Calculated properties

* monoclinic Ca2 Cu2 Ga1 (010) (C2/c, #15), slab thickness = 5.6 Å: r²SCAN DOS near E_F (about ±0.2 eV) 0.640 states/eV per atom
* rhombohedral Al4 As4 In1 Sb1 (112̄0) (R3m, #160), slab thickness = 4.1 Å: r²SCAN specific surface energy 0.57 J/m^2
* orthorhombic Ca1 Ir1 O3 (Cmcm, #63): BLYP calculated band gap E_g 0.00 eV [experimental value: band gap 0.34 eV (post-perovskite, resistivity)]
* cubic Nb1 V2 (Fd3̄m, #227), neutral hydrogen at an interstitial site (Hᵢ), calculated in a cell of 24 atoms: vdW-DF-cx DOS near E_F (about ±0.4 eV) 1.199 states/eV per atom
* chalcopyrite AgInS₂ (I4̄2d, #122), substitutional rhodium on the silver site (Rh_Ag), 25% Rh doping: PBEsol (remark: doubtful: the moment doesn't fit the electron count, so bands are partly filled on this k-mesh) total spin moment per cell 0.566 Bohr magnetons, largest local spin magnetic moment μ_spin 0.290 Bohr magnetons
* tetragonal Bi2 Ti1 (I4/mcm, #140): PBEsol ΔH_f -0.22 eV atom⁻¹
* orthorhombic Mg1 S2 Zn1 (010) (Pnma, #62), slab thickness = 9.1 Å: LDA conduction band minimum below the vacuum level 3.92 eV
* rhombohedral Cl8 Mn3 Na2 (R3̄m, #166), substitutional selenium on the chlorine site (Se_Cl) (3-fold site), 1 of 16 replaced: PBEsol+SOC total spin moment per cell 29 Bohr magnetons, largest local spin magnetic moment μ_spin 4.440 Bohr magnetons, maximum on-site orbital magnetic moment (absolute value) 0.028 Bohr magnetons
* Cu2Sb-type MnAlGe (P4/nmm, #129): PBEsol+DMFT highest long-lived on-site d-electron moment in the paramagnetic (PM) phase 2.116 Bohr magnetons, maximum short-time (τ = 0) d-shell moment 2.690 Bohr magnetons
* La2C2O (C2/c): PBEsol shortest nearest-neighbor distance 1.324 angstrom
* monoclinic Fe1 In1 O8 Ta2 (Cm, #8): LAK (remark: doubtful: it includes the strain energy of another functional's geometry) ΔH_f -2.68 eV atom⁻¹
* tetragonal Mo1 Nb1 Ta1 W1 (110) (P4mm, #99), slab thickness = 6.8 Å: TM calculated band gap E_g 0.00 eV
* trigonal Ca2 Cl2 Te1 (P3̄m1, #164), substitutional antimony on the tellurium site (Sb_Te), 1 of 6 replaced: r²SCAN (remark: doubtful: the cells may differ in a second way, such as a distortion that only some of them made, so their differences needn't come from the stated change) lattice parameter along the a axis 4.326 angstrom, lattice parameter c 9.086 angstrom, volume change per atom 4.327 %
* tetragonal Cl2 Cs2 F4 Pt1 (I4/mmm, #139), substitutional barium on the cesium site (Ba_Cs), 1 of 8 replaced: LDA (remark: doubtful) total spin moment per cell 0.313 Bohr magnetons, largest local spin magnetic moment μ_spin 0.039 Bohr magnetons
* tetragonal Mg1 Ni1 Si1 (100) (P4/nmm, #129), slab thickness = 5.8 Å: HSE06 work function Φ 4.38 eV
* rhombohedral In1 Ir2 Sc4 (R3̄m, #166), substitutional platinum on the iridium site (Pt_Ir), 1 of 8 replaced: r²SCAN ΔE_sub -0.52 eV
* trigonal Au2 Cu1 Ni3 Sn6 (P3̄1m, #162): r²SCAN DOS near E_F (about ±0.4 eV) 0.410 states/eV per atom
* orthorhombic In2 S1 Se1 (110) (Pmn2₁, #31), slab thickness = 11.4 Å: PBEsol+D3(BJ) VBM depth below vacuum 5.58 eV
* orthorhombic Bi2 O8 Ru1 Ti1 (Amm2, #38): rSCAN DOS near E_F (about ±0.4 eV) 0.375 states/eV per atom
* NbPt9Ga2 (P4/mmm), Cd substituting for Ga, 1 in 4: PBEsol ΔE_sub 0.86 eV
* tetragonal Co1 Hf1 Si1 (100) (P4/nmm, #129), slab thickness = 11.1 Å: LDA DOS near E_F (about ±0.2 eV) 0.731 states/eV per atom
* trigonal Ag3 Au1 In2 Ni6 (P3m1, #156): HSE06 DOS near E_F (about ±0.4 eV) 0.530 states/eV per atom
* cubic F6 Hg2 O1 Zn2 (Fd3̄m, #227), neutral antisite mercury on the zinc sublattice (Hg_Zn), calculated in a cell of 44 atoms: HSE06 calculated largest energy gap near the Fermi level 2.405 eV, calculated occupied-unoccupied gap 2.405 eV
* trigonal Li3 Pr1 Sb2 (101̄0) (P3̄m1, #164), slab thickness = 7.9 Å: PBEsol mean nearest-neighbor separation 2.771 angstrom, distance between the top and bottom atomic planes of the slab 7.011 angstrom, shortest nearest-neighbor distance 2.647 angstrom